Computed values

PET-MAD-S 1.6 (machine-learned potential) run on CdSnBi2 intermetallic [No. 122] finished: cell volume per atom = 38.2 Å3/atom
r2SCAN run on Mn4AlGa3Ge4 (manganese aluminum gallium germanide) [No. 107] finished: cell volume per atom = 15.1 Å3/atom
PBEsol run on LiTa3O8 (lithium tantalum oxide) [No. 14] finished: cell volume per atom = 11.4 Å3/atom; vs experimental value: LiTa3O8 (C2/c): volume = 11.41 Å³/atom (diffraction)
PBEsol run on V2GaSi3 (vanadium gallium silicide) [No. 43] finished: cell volume per atom = 14.7 Å3/atom
r2SCAN+D3(BJ) run on AgAuB2O4 [C2] finished: cell volume per atom = 12.5 Å3/atom
GAM run on Li2Pb2S3 (lithium lead sulfide) [No. 12] finished: cell volume per atom = 25.1 Å3/atom
PET-OMat-S (machine-learned potential) run on CsRbTlSb [Imm2] finished: cell volume per atom = 45.5 Å3/atom
SevenNet-0 (machine-learned potential) run on CuHg2GaTeS3 [Cm] finished: cell volume per atom = 25.1 Å3/atom
BEEF-vdW run on MoMn2Si (molybdenum manganese silicide) [No. 12] finished: cell volume per atom = 12.1 Å3/atom
SevenNet-l3i5 (machine-learned potential) run on HfZr2Ga2 [P4/mbm] finished: cell volume per atom = 19.9 Å3/atom
MACE-MPA-0 (machine-learned potential) run on Zr8CrFe2Pt [C222] finished: cell volume per atom = 19.4 Å3/atom
r2SCAN run on half-Heusler SnCoTa finished: cell volume per atom = 17.3 Å3/atom
r2SCAN run on Ba2Cu4Zn5 intermetallic [No. 12] finished: cell volume per atom = 20.2 Å3/atom
PBEsol run on Ag5Al3 [R3m] finished: cell volume per atom = 16.3 Å3/atom
MACE-MPA-0 (machine-learned potential) run on Ni4ZnO5 [C2/m] (remark: not the ground state) finished: cell volume per atom = 9.7 Å3/atom
PBEsol run on La4SrBa3N4Se4 [No. 1] finished: cell volume per atom = 28.6 Å3/atom